DFT results

We ran B3PW91 on tetragonal Cd2SeTe [P-4m2] and found that its theoretical energy gap is 1.39 eV.
When tetragonal Ga3Al2N5 [I-4m2] is calculated with WC, the theoretical energy gap is 2.35 eV. Experiment gives Al0.4Ga0.6N (alloy, wurtzite, P63mc) a band gap of 4.22 eV (film, 295 K, optical transmission).